copper tin sulfide (Cu<sub>2</sub>SnS<sub>3</sub>) in #44, at 12 GPa by HSE -> atomic volume 17.9 A^3/atom; vs expt.: Cu2SnS3 (Cc) at ambient pressure: volume 20.06 Å³/atom (293 K, diffraction)
intermetallic TaMo<sub>2</sub> in #65 by PET-OMAD-S (machine-learned potential) -> atomic volume 16.0 A^3/atom
ordered Ge<sub>0.75</sub>Si<sub>0.25</sub> in #51 by SevenNet-l3i5 (machine-learned potential) -> atomic volume 22.8 A^3/atom
intermetallic Ca<sub>2</sub>Co<sub>3</sub>Ag in #166 by HSE -> atomic volume 19.0 A^3/atom
ordered Ge<sub>0.5</sub>Si<sub>0.5</sub>C in #187, +1% uniaxial strain along [1-100] by rev-vdW-DF2 -> atomic volume 15.1 A^3/atom
In4AsPSb2 in I-4 by vdW-DF2 -> atomic volume 34.9 A^3/atom
Mn6AlGaN2 in Fm-3m by GGA-PBEsol -> atomic volume 10.3 A^3/atom
ordered NbSe<sub>0.75</sub>S<sub>0.25</sub> in #187, at 5 GPa by GGA-PBEsol -> atomic volume 16.4 A^3/atom
Al6P3SbAs2 in Cm by r²SCAN+D3(BJ)-ATM -> atomic volume 22.4 A^3/atom
CdAg<sub>2</sub>GeTe<sub>4</sub> in #121 by PET-MAD-S 1.6+D3(BJ) (machine-learned potential) -> atomic volume 31.7 A^3/atom
calcium nickel aluminum silicide (CaNiAlSi<sub>2</sub>) in #119 by mBEEF -> atomic volume 16.5 A^3/atom
Sb<sub>2</sub>O<sub>5</sub> in #43, +2% biaxial strain in the (001) plane by r²SCAN (remark: doubtful: two programs disagree under PBEsol) -> atomic volume 14.4 A^3/atom; vs expt.: unstrained Sb2O5 (C2/c): volume 11.37 Å³/atom (diffraction)
magnesium bismuth oxide (MgBi<sub>2</sub>O<sub>6</sub>) in #136, +1% biaxial strain in the (001) plane by PET-OMat-S (machine-learned potential) -> atomic volume 13.6 A^3/atom
zirconium platinum germanide (ZrPtGe) in #186 by r²SCAN+rVV10 -> atomic volume 17.9 A^3/atom; vs expt.: ZrPtGe (Pnma): volume 16.91 Å³/atom (295 K, diffraction)
silver zinc tin telluride (Ag<sub>2</sub>ZnSnTe<sub>4</sub>) in #121 by SCAN0 -> atomic volume 31.5 A^3/atom
SrFeRhP2 in I-4m2 by GGA-PBEsol -> atomic volume 17.0 A^3/atom